Computed values

According to LDA, the (010) surface plane of monoclinic Br2Cl4Rb2Zr (No. 12) (slab thickness = 3.6 Å) has a calculated energy gap of 3.23 eV. Measurements on bulk Br2Cl4Rb2Zr (alloy, Fm-3m) find an optical gap of 3.78 eV (optical band gap). At the HSE06 level, the (101) surface of tetragonal scheelite BiVO4 (I41/a) (4.7 Å film) shows a calculated energy gap of 4.60 eV. According to HSE06+D3, a sheet of InGa3TeSe3 (Cm) (2 layers) has a calculated energy gap of 1.71 eV. According to HSE06, the (101) surface plane of tetragonal NbRu5Ta2Ti2 (No. 123) (slab thickness = 12.0 Å) has a calculated energy gap of 0.00 eV. According to HSE06, the (110) surface plane of tetragonal ordered Hf0.5Ti0.5Ag (No. 99) (slab thickness = 7.1 Å) has a calculated energy gap of 0.00 eV. At the AM05 level, tetragonal Al4FeRuTi2 (No. 115) shows a calculated energy gap of 0.34 eV. At the HISS level, the (010) surface plane of monoclinic LaSb2 (No. 14) (slab thickness = 10.9 Å) shows a calculated energy gap of 0.00 eV. As measured, bulk LaSb2 (Cmce) has a band gap of 0 eV (a metal, no gap). At the rev-vdW-DF2 level, orthorhombic CuGeO3 shows a calculated energy gap of 0.00 eV. Experiment gives it a band gap of 3.5 eV (orthorhombic chain germanate, optical absorption).